First-principles data

Calculations on A15 Mo3Si [Pm-3n] with HSE06 yield a formation energy of -0.34 eV/atom. Experimentally, it has a formation enthalpy of -116.4 kJ/mol (cubic).
With HSE06, we obtain for InAl₃N₂As₂ [Cm] (on the lattice of GaAl3N2As2) a theoretical band gap of 0.00 eV.
Calculations on Ti₃VC₂Si₂ [Pm] with AM05 (remark: doubtful: the average over energy may be far from the value at the Fermi level itself, and can even change the other way) yield a density of states within about 0.2 eV of the Fermi level of 0.567 states/eV per atom.
With PBEsol, we obtain for LiRhF₄ [Cmmm] (+2.4% uniaxial strain along [010], other dimensions held) a theoretical smallest direct gap of 1.342 eV.
With PBEsol, we obtain for germania (GeO₂) [Pna2₁] a theoretical band gap of 3.59 eV. Experimentally, GeO2 (rutile, P42/mnm) has a band gap of 4.68 eV (10 K, optical absorption).
With r2SCAN+D3(BJ), we obtain for ScHBrI [R3m] a mean electron effective mass of 1.23 m_e.
Calculations on ZnSnSe3 [R-3] with r2SCAN yield a density of 5.429 g/cm³, a mean distance to the nearest neighbour of 2.453 Å, a lattice constant a of 6.692 Å, a lattice constant c of 19.92 Å and a mean distance from the Se site to its 4 nearest neighbours of 2.880 Å.
With HISS, we obtain for In₅GaAs₂Bi₄ [C2] a volume of 32.9 Å³/atom.
Calculations on SrZrO₂S [P4mm] with PET-OMAD-S (machine-learned potential) yield a bulk modulus of 92 GPa.
Calculations on ZrTiAg [P4/nmm] with r2SCAN yield a volume of 19.1 Å³/atom.
With PBEsol, we obtain for TiPtO₄ [I4₁md] a mean electron effective mass of 0.95 m_e.
Calculations on Tl₂Ga₃P₃S₃ [Pm] with PBEsol+D3 yield a volume of 22.8 Å³/atom.
Calculations on Ta2WZrC4 [Cmmm] with LAK yield a density of states within about 0.2 eV of the Fermi level of 0.283 states/eV per atom.
With r2SCAN, we obtain for Al₇P₂Sb₅ [R3m] (on the lattice of Ga7P2Sb5) a theoretical band gap of 0.70 eV.
Calculations on PbSnO3 [R3m] with r2SCAN (remark: doubtful: two programs disagree under PBEsol) yield a volume of 13.8 Å³/atom. Experiment gives PbSnO3 (Fd-3m) a volume of 15.39 Å³/atom (diffraction).
With r2SCAN, we obtain for WGe2 [I4/mmm] (+0.5% uniaxial strain along [110]) a lattice constant a of 3.331 Å, a lattice constant c of 8.172 Å, a density of 12.06 g/cm³, a mean distance to the nearest neighbour of 2.668 Å, a shortest distance from W to its first shell of neighbours of 2.697 Å and a longest distance from W to its first shell of neighbours of 2.760 Å. In the lab, WGe2 (β, C11b MoSi2-type, I4/mmm) shows a = 3.32, c = 8.192 Å (high-pressure synthesised phase). In the lab, unstrained WGe2 (MoSi2 type, I4/mmm) shows a density of 12.1 g/cm³ (X-ray density, Ge-rich limit of homogeneity range, X-ray powder diffraction).
With PET-OMat-S (machine-learned potential), we obtain for Rh₁₀ZnCd [I4/mmm] a transverse speed of sound in a polycrystal of 2.939 km/s and an elastic Debye temperature of 400.1 K.
Calculations on Cu2MnSiSe4 [I-42m] (+1.6% biaxial strain in the (001) plane) with PBEsol+SOC yield a largest spin moment on one atom of 4.245 μB and a largest orbital moment on one atom, in size of 0.017 μB.
Calculations on GdIr₂Si₂ [I4/mmm] (+2% biaxial strain in the (001) plane) with HSE06 yield a density of states within about 0.4 eV of the Fermi level of 0.247 states/eV per atom, a largest spin moment on one atom of 7.138 μB, an energy relative to the unstrained cell of 16.73 meV/atom and a mean in-plane stress, positive in tension of 7.843 GPa.
With r2SCAN, we obtain for MgZn₂Se₃ [I-4m2] a hole mass (harmonic mean over directions) of 0.370 m_e.
With PBEsol, we obtain for VCr₂SiC₄ [P3m1] a formation energy of 0.22 eV/atom.
Calculations on TaSi₃Ge₄ [Pm] with LDA yield a theoretical band gap of 0.00 eV.
With r2SCAN, we obtain for bismuth sodium titanate (NaBiTi₂O₆) [Imm2] (on the lattice of NaBiHf2O6) a mean distance to the nearest neighbour of 1.953 Å and a mean distance from the Ti site to its 6 nearest neighbours of 2.050 Å.
Calculations on Ti₂Ge [P4/nmm] with r2SCAN yield a density of states within about 0.2 eV of the Fermi level of 0.846 states/eV per atom, a Drude plasma energy (mean over directions) of 3.757 eV, a Drude plasma energy (in the basal plane) of 4.324 eV, a Drude plasma energy (along c) of 2.228 eV, a resistivity times mean free path, ρλ (mean over directions) of 11.89 10⁻¹⁶ Ω m² and a resistivity times mean free path, ρλ (in the basal plane) of 9.000 10⁻¹⁶ Ω m².